DFT results

| Crystal | Symmetry | System | Functional | Remark | Computed band-gap energy [eV] | measured |
|---|---|---|---|---|---|---|
| PbGe2SiO8 | P2 | - | DFT (LDA) | - | 0.77 | - |
| LiReSbBi | #139 | - | PW91 | - | 0.00 | - |
| BiAgCl$_{4}$ | - | 2D sheet, on the lattice of NaBiCl4 | DFT-PBEsol | - | 1.57 | - |
| alpha-quartz GeO2 | P3221 | - | DFT (r2SCAN) | - | 4.22 | band gap 6.6 eV (hexagonal, quartz type) |
| CsCrP2Te7 | C2 | +2% uniaxial strain along [100] | DFT-PBE | - | 0.16 | - |
| ordered Ga$_{0.5}$Al$_{0.5}$N | #26 | -2% uniaxial strain along [010] | DFT-PBEsol | - | 2.97 | - |
| beta-manganese pyrovanadate | - | +3% biaxial strain in the (100) plane | SCAN | - | 0.32 | unstrained Mn2V2O7 (beta, monoclinic thortveitite-like, C2/m): band gap 1.75 eV (powder, UV-vis diffuse reflectance) |
| ordered SnS$_{0.5}$Se$_{0.5}$ | #38 | at 1 GPa | DFT (LDA) | - | 0.00 | - |
| CdTe | P63mc | - | DFT (LDA) | - | 0.72 | CdTe (F-43m): band gap 1.45 eV (bulk) |
| HfWO$_{4}$ | #31 | on the lattice of WTiO4 | HSE03 | doubtful: the step to a band edge, which was taken from another method's bands, may not hold here | 0.00 | - |
| ScAlO$_{3}$ | #156 | at 4.5 GPa | DFT (r2SCAN) | - | 4.57 | - |
| Rb2S | Pnma | - | RPBE | - | 1.99 | - |
| cubic strontium titanium oxide | #221 | - | revTPSS | - | 1.92 | band gap 3.2 eV (298 K) |
| AuHg | P63/mmc | on the lattice of AuSn | revPBE | - | 0.00 | - |
| SrPbNb2O6 | P4/mmm | - | hybrid DFT (HSE06) | - | 0.00 | - |
| NbTaTiN$_{3}$ | #44 | +1% uniaxial strain along [010], other dimensions held | DFT-PBEsol | - | 0.00 | - |
| Fe$_{2}$Mn | #65 | +0.5% biaxial strain in the (001) plane | DFT-PBE | - | 0.00 | - |
| CdY$_{2}$P$_{2}$Br$_{2}$ | #160 | - | HSE06@PBE | - | 1.15 | - |
| silicon-II | - | +3% uniaxial strain along [110] | DFT-PBE | - | 0.00 | unstrained Si (diamond, Fd-3m): band gap 1.11 eV (298 K) |
| strontium zirconium oxide | #63 | - | PBE0@PBE | - | 6.18 | - |
| SnSiO4 | Cmmm | -3% biaxial strain in the (100) plane | HSE06@PBE | - | 4.54 | - |
| Heusler SnNiCu$_{2}$ | - | - | optB88-vdW | - | 0.00 | - |
| ordered AlSe$_{0.5}$S$_{0.5}$ | #160 | at 1.5 GPa | r2SCAN+rVV10 | - | 1.41 | - |
| ordered PbS$_{0.25}$Se$_{0.75}$ | #25 | - | DFT (LDA) | - | 0.58 | - |